First-principles data

SevenNet-l3i5 (machine-learned potential) run on rhombohedral CaNi₄O₈ (R3̄m), +1.5% biaxial strain in the (0001) plane, other dimensions held finished: energy relative to the unstrained structure = 3.880 meV/atom, ⟨σ∥⟩ (tension positive) = 3.325 GPa
mBEEF run on Sn2OFBr (Cmme) finished: ΔHf = -1.49 eV atom⁻¹
optB88-vdW run on monoclinic GaInS₆Sc₂ (Pm) finished: volume per atom = 23.8 A^3/atom
MS-PBEl run on tetragonal Ag₂GeSiSr (I4mm) finished: DOS within ~0.2 eV of EF = 0.287 states/eV per atom
DFT (r2SCAN) run on CsCl-type cesium bromide (remark: without LO-TO splitting) finished: highest Γ-point phonon frequency = 71 cm-1; vs measured: highest zone-centre phonon 76.39 cm⁻¹ (measured phonon dispersion)
DFT (PBEsol) run on tetragonal SeSi₂TeTi₂ (P4mm) finished: wavenumber of the lowest-lying optical phonon at the Brillouin zone centre (negative if imaginary) = 104.0 cm-1
Tersoff (force field) run on zinc-blende GeSi, +1% uniaxial strain along [110] finished: volume per atom = 21.4 A^3/atom
hybrid DFT (HSE06) run on trigonal Cd₅HgS₆ (P31m) finished: calculated minimum vertical band gap = 1.897 eV
optB86b-vdW run on Mn3Cu (Pm-3m) finished: volume per atom = 10.8 A^3/atom
BEEF-vdW run on Ni2PdSn (P63/mmc) finished: DOS within ~0.2 eV of EF = 0.679 states/eV per atom
HSE06+BSE run on NaPbIrH6 (P3m1) finished: Eb (lowest direct exciton) = 0.411 eV, spectral position of the lowest-energy bright exciton = 2.856 eV, n(589 nm) with excitonic effects = 2.737
optB88-vdW run on cubic GaMgPdRh (F4̄3m) finished: volume per atom = 14.9 A^3/atom
GW (G0W0 from r2SCAN) run on orthorhombic BaCaF₆Sr (Imm2) finished: calculated minimum vertical band gap = 10.08 eV
DFT (PBEsol) run on Na2HfBr2I4 (C2/m) finished: ΔHf = -1.35 eV atom⁻¹
HSE03 run on tetragonal Mo₂V₅ (I4/mmm), at 5 GPa finished: calculated energy band gap = 0.00 eV
MACE-MPA-0 (machine-learned potential) run on Heusler Co₂GeMn, +0.8% uniaxial strain along [111] finished: energy relative to the unstrained structure = 0.742 meV/atom, uniaxial stress σ (positive in tension) = 2.487 GPa